Computed values

formula	symmetry	system	experiment	functional	remark	result
tetragonal InScLi2O4(100) surface	#119	film thickness 4.2 Å	-	DFT-PBEsol	-	calculated smallest direct gap 2.743 eV
rhombohedral Zn2SSe(11-20) surface	#160	film thickness 7.8 Å	-	PET-MAD-S 1.6 (machine-learned potential)	-	E_surf 0.5 J/m²
tetragonal Al4Sr(100) surface	#139	film thickness 6.6 Å	Al4Sr (body-centred tetragonal, I4/mmm): work function = 3.05 eV (film, (001) face, UPS secondary electron cutoff)	DFT-PBEsol	-	work function φ 3.9 eV
tetragonal WNbO4(100) surface	#113	film thickness 4.9 Å	-	DFT-PBE	-	work function φ 4.5 eV
HfMoN2	P-6m2	(11-20) surface, 4.4 Å film	-	DFT-PBEsol	-	work function φ 3.9 eV
trigonal Si2CGe	#156	-	-	DFT-PBE	-	calculated Eg 0.0 eV
triclinic SnGe3Si8	#1	neutral Si-site vacancy (site 5 of 8), 24-atom supercell, referenced to the pure elements	-	MACE-MPA-0 (machine-learned potential)	-	defect formation energy 1.4 eV
orthorhombic Al2Ni(001) surface	#71	film thickness 4.0 Å	-	DFT-PBE	-	E_surf 1.5 J/m²
tetragonal CoFe2V	#123	-	-	DFT-PBEsol	doubtful	net magnetic moment μ 1.1 μB per atom
GaAl2N3	P3m1	neutral Al vacancy (site 2 of 4), 48-atom cell, from the pure elements	-	PET-OMat-S (machine-learned potential)	-	defect formation energy 8.6 eV
triclinic In3As2Sb	#1	neutral In-site vacancy (site 5 of 6), simulation box of 24 atoms	-	DFT-HSE06	-	calculated energy gap between occupied and unoccupied states 0.000 eV; total spin moment ms of the cell 1 Bohr magnetons; largest local spin magnetic moment μ_spin 0.210 Bohr magnetons
monoclinic Bi4AsTe4Cl	#12	nanosheet, 2L	-	PBE+D3	-	conduction band minimum below the vacuum level 4.6 eV
Cd3MnZn2O6	Cm	-	-	TPSS	-	net magnetic moment μ 0.4 μB per atom
trigonal Li2RbH3(11-20) surface	#164	film thickness 10.0 Å	-	DFT-r2SCAN	doubtful: the cells may differ in a second way, such as a distortion that only some of them made, so their differences needn't come from the stated change	calculated Eg 2.6 eV
W2S3Se	P2/m	sheet, 2 layers	-	DFT (LDA)	doubtful	electron band mass 0.65 m₀
monoclinic ZrHfSi2C4	#8	-	-	DFT-PBEsol	-	calculated Eg 0.5 eV
Ga2AlB2P5	Cm	As substituting for P (next to 4 Ga), 1 in 15	-	DFT-PBE	-	cell parameter a 6.296 Å; lattice parameter b 3.636 Å; cell parameter along the c axis 15.21 Å; average distance from the impurity site to the 4 nearest atoms 2.376 Å; change in cell volume per atom 0.970 %
orthorhombic Nb2S3Te	#31	-	-	DFT-r2SCAN	doubtful: it includes the strain energy of another functional's geometry	ΔEf -1.0 eV atom⁻¹
orthorhombic TaAlO4	#36	-	-	r2SCAN+rVV10	-	calculated Eg 3.8 eV
WC-type NbN	-	neutral Nb-site vacancy, biaxial ε∥ = -0.8% on (0001), 36 atoms/cell	-	DFT-r2SCAN	-	DOS within ~0.4 eV of EF 0.178 states/eV per atom
monoclinic CsGeBr2Cl(010) surface	#8	film thickness 4.0 Å	-	HSE06@PBE	-	ionization potential 6.4 eV
orthorhombic CoVSi(100) surface	#62	film thickness 11.8 Å	-	DFT-PBE	doubtful: it includes the strain energy of another functional's geometry	E_surf 3.1 J/m²
Cs2CrS2	Ibam	-	-	DFT-PBE	doubtful: it includes the strain energy of another functional's geometry	ΔEf -1.1 eV atom⁻¹
tetragonal SrC2(110) surface	-	film thickness 8.7 Å	-	DFT-r2SCAN	-	mean distance to the closest neighbouring atom 1.764 Å; extent of the slab's atomic coordinates along the surface normal 5.815 Å; smallest interatomic separation 1.255 Å